Calculated properties

Formula & Space group & measured & Functional & Cell volume per atom [Å^3/atom] \\
\hline
TiCa4N4 & No. 2 & volume = 15.77 Å³/atom (diffraction) & GGA-PBE & 15.9 \\
AuVF6 & P-1 & - & r2SCAN+U & 14.1 \\
HfLi2I6 & No. 146 & - & r2SCAN+rVV10 & 34.0 \\
PtY2BaO5 & No. 127 & - & r2SCAN meta-GGA & 14.0 \\
Ruddlesden–Popper Sr3Ti2O7 & I4/mmm & volume = 12.92 Å³/atom (diffraction) & GGA-PBE & 13.2 \\
Cs2NaTlW2O8 & P-3m1 & - & HSE06 hybrid DFT & 20.6 \\
Y(OH)3·H2O & No. 31 & - & r2SCAN+rVV10 & 7.7 \\
CsSb2F7 & No. 42 & CsSb2F7 (C2/c): volume = 18.57 Å³/atom (diffraction) & r2SCAN meta-GGA & 19.9 \\
FeLu2P2 & No. 224 & - & GGA-PBE & 19.4 \\
Sc2YHoO6 & No. 38 & - & optB86b-vdW & 11.8 \\
KHgAuC3N3 & No. 12 & - & r2SCAN+rVV10 & 18.6 \\
LiSnF3 & P63mc & - & rev-vdW-DF2 & 13.9 \\
PbRuO(BO3) & Pnma & - & r2SCAN meta-GGA & 12.7 \\
V2CN & No. 166 & - & r2SCAN meta-GGA & 8.8 \\
Ca2FeO4 & P21/c & - & r2SCAN+U & 12.0 \\
Cr2AgS3Cl & No. 166 & - & GGA-PBE & 19.6 \\